compound  symmetry  case  theory  remark  result  experimental value
ordered In$_{0.5}$Al$_{0.5}$N (010)  Pmc2$_{1}$  17.4 Å slab  LDA  -  ionization potential 5.43 eV  -
β-GaS  P6$_{3}$/mmc  sheet, 1L nanosheet  PBE+D3(BJ)  -  ionization potential 6.32 eV  GaS (P63/mmc): ionisation energy = 6.5 eV (ultraviolet photoemission in ultrahigh vacuum)
ZrCuSi$_{2}$ (100)  P4/nmm  7.4 Å slab  WC  doubtful: it includes the strain energy of another functional's geometry  surface energy 2.23 J/m2  -
TiCrCl6  R3  sheet, 2 layers  rev-vdW-DF2  -  cleavage energy 0.21 J/m2  -